Compound  Space group  Functional  V/N [Å³/atom]  experimental value
Li2MnO3  Immm, #71  r²SCAN+U  8  Li2MnO3 (C2/m): volume = 8.24 Å³/atom (diffraction)